Formula	Space group	System	Functional	Remark	Result	expt.
HfCoSi	-	(110) slab, film thickness ~8 Å, plane indexed on the ordered lattice	r2SCAN+rVV10	-	DOS within ~0.2 eV of E<sub>F</sub> 0.667 states/eV per atom; maximum local spin moment 0.002 μ_B	-
α-germanium selenide	Pnma, #62	two-dimensional crystal, 3-layer	PBE	-	VBM depth below vacuum 4.5 eV	GeSe (orthorhombic (GeS-type, Pnma)): ionisation energy = 5.47 eV (photoemission)
orthorhombic platinum silicide	Pnma, #62	V<sub>Pt</sub><sup>×</sup> defect, 32-site supercell	PBEsol	-	DOS within ~0.4 eV of E<sub>F</sub> 0.255 states/eV per atom	-
BaGa<sub>5</sub>	P6/mmm, #191	-	LDA	-	theoretical band-gap energy 0.0 eV	-
Bi2Se3	Pnma	(100) surface, 11.7 Å film	r2SCAN+rVV10	-	EA 4.2 eV	-
scandium aluminate (ScAlO<sub>3</sub>)	R-3, #148	-	PBE	-	lattice constant a 5.076 Å; lattice constant c 13.86 Å; crystal density 3.864 g/cc; average nearest-neighbor distance 1.936 Å; average distance d<sub>avg</sub> from Al to the 6 nearest atoms 1.951 Å	ScAlO3 (perovskite, Pnma): density = 4.28 g/cm³
Ga<sub>4</sub>Te<sub>2</sub>SeS	P3m1, #156	Si<sub>Ga</sub> defect (site 4 of 4), 1 out of 16	LDA	doubtful	theoretical maximum bandgap in the neighbourhood of the Fermi energy 0.264 eV	-
Ta<sub>6</sub>Mo	C2/m, #12	(001) face, 14.5 Å slab	PET-OMat-S (machine-learned potential)	-	surface energy γ 2.7 J m-2	-